{"compound": "trigonal trimagnesium diantimonide", "system": "-0.5% isotropic strain within the (11-20) plane", "method": "DFT (r2SCAN)", "remark": "without LO-TO splitting", "highest zone-center phonon [cm-1]": 253}
{"compound": "MnP-type iridium monosilicide", "method": "DFT (PBE)", "volume [Å³/atom]": 14.5, "measured": "volume = 13.99 Å³/atom (diffraction)"}
{"compound": "ScGa3O6", "space_group": "R3", "method": "GFN1-xTB (tight binding)", "shear modulus (Hill average) [GPa]": 44.29, "Young's modulus (Hill average) [GPa]": 119.0, "elastic constant C11 [GPa]": 224.1, "elastic constant C12 [GPa]": 104.8, "elastic constant C13 [GPa]": 69.99, "elastic constant C33 [GPa]": 209.8}
{"compound": "CuZnO2", "space_group": "P-4m2", "method": "DFT (r2SCAN)", "density of states within about 0.4 eV of the Fermi level [states/eV per atom]": 0.475, "spin polarisation near the Fermi level [%]": -80.85, "largest spin moment on one atom [μB]": 0.605}
{"compound": "MgBaNa2P2O8", "space_group": "P-3", "system": "-0.75% isotropic strain within the (0001) plane", "method": "PET-MAD-S 1.6 (machine-learned potential)", "volume [Å³/atom]": 12.0, "measured": "unstrained MgBaNa2P2O8 (P-3): volume = 12.17 Å³/atom (diffraction)"}
{"compound": "HgCdSe2", "space_group": "P-4m2", "method": "HSEsol", "calculated smallest direct gap [eV]": 0.558}
{"compound": "TiTaAl2", "space_group": "P4/mmm", "method": "DFT (PBEsol)", "density [g/cm³]": 7.334, "mean distance to the nearest neighbour [Å]": 2.803, "lattice constant a [Å]": 3.964, "lattice constant c [Å]": 4.073, "mean distance from the Al site to its 12 nearest neighbours [Å]": 2.829}
{"compound": "Sn2TiS5Se", "space_group": "P3m1", "system": "+2.25% uniaxial deformation along [0001], cell otherwise fixed", "method": "rev-vdW-DF2", "energy relative to the unstrained cell [meV/atom]": 0.700, "uniaxial stress, positive in tension [GPa]": 0.589}
{"compound": "V2HgS4", "space_group": "Fd-3m", "method": "MACE-MPA-0 (machine-learned potential)", "lowest optical phonon at the zone centre (negative if imaginary) [cm⁻¹]": -48.74}
{"compound": "SnCO4", "space_group": "Cc", "method": "DFT (PBEsol)", "formation energy [eV/atom]": -1.26}
{"compound": "scandium monoselenide", "space_group": "P-3m1", "method": "PBE+D3(BJ)", "volume [Å³/atom]": 21.7, "measured": "ScSe (Fm-3m): volume = 20.09 Å³/atom (diffraction)"}
{"compound": "AlGa2P3", "space_group": "I-4m2", "system": "constrained to the Ga2AlAs3 lattice", "method": "PET-OMAD-S+D3(BJ) (machine-learned potential)", "elastic constant C44 [GPa]": 52.15, "Poisson's ratio (Hill average)": 0.173, "longitudinal speed of sound in a polycrystal [km/s]": 5.729, "transverse speed of sound in a polycrystal [km/s]": 3.601, "elastic Debye temperature [K]": 420.6}
{"compound": "HgBa2B2O6", "space_group": "R-3m", "method": "mBJ", "calculated band gap [eV]": 3.33}
{"compound": "Ni2CoGe6", "space_group": "I4/mmm", "system": "+1% isotropic strain within the (001) plane", "method": "DFT (PBEsol)", "density of states within about 0.2 eV of the Fermi level [states/eV per atom]": 0.412, "energy relative to the unstrained cell [meV/atom]": 1.637, "mean in-plane stress, positive in tension [GPa]": 1.586}
{"compound": "AlBNP", "space_group": "P3m1", "system": "-3% biaxial strain in the (0001) plane", "method": "GW (G₀W₀@PBEsol)", "calculated band gap [eV]": 1.50}
{"compound": "PtFe6Mn", "space_group": "Cmmm", "system": "at 3 GPa", "method": "DFT (PBE)", "density of states within about 0.2 eV of the Fermi level [states/eV per atom]": 1.022, "spin polarisation near the Fermi level [%]": 16.82, "largest spin moment on one atom [μB]": 2.469}
{"compound": "wurtzite MgO", "space_group": "P63mc", "system": "+2.25% biaxial strain in the (0001) plane", "method": "HSE03", "calculated band gap [eV]": 4.49, "measured": "unstrained MgO (Fm-3m): band gap = 7.6 eV"}
{"compound": "PdPtNb2Si2", "space_group": "Pmn2_1", "method": "DFT (PBEsol)", "lattice constant a [Å]": 3.784, "lattice constant b [Å]": 6.398, "lattice constant c [Å]": 7.378, "density [g/cm³]": 10.11, "mean distance to the nearest neighbour [Å]": 2.487, "shortest distance from Nb to its first shell of neighbours [Å]": 2.660}
{"compound": "PtVCa2O6", "space_group": "C2/m", "method": "PET-OMat-S (machine-learned potential)", "remark": "without LO-TO splitting", "highest zone-center phonon [cm-1]": 717}
{"compound": "CoRu", "space_group": "Pm-3m", "method": "DFT (r2SCAN)", "remark": "doubtful", "energy relative to the CuPt type structure [meV/atom]": -37.52}
{"compound": "Y2AsTe2S", "space_group": "P-3m1", "method": "DFT (PBE)", "density of states within about 0.2 eV of the Fermi level [states/eV per atom]": 0.815}
{"compound": "TiZrBa2O6", "space_group": "P4mm", "system": "+3% equibiaxial strain in (001), other strain components zero", "method": "DFT (PBEsol)", "lowest optical phonon at the zone centre (negative if imaginary) [cm⁻¹]": -94.87, "mean electronic relative permittivity": 5.349, "long-wavelength refractive index (mean over directions)": 2.313, "birefringence (extraordinary less ordinary index)": -0.088}
{"compound": "VNbN2", "space_group": "P-6", "method": "DFT (PBEsol)", "elastic constant C33 [GPa]": 847.4, "elastic constant C44 [GPa]": 243.8}
{"compound": "Zn2HgCdS4", "space_group": "P3m1", "system": "+1% isotropic strain within the (0001) plane", "method": "PBEsol+D3(BJ)", "volume [Å³/atom]": 22.1}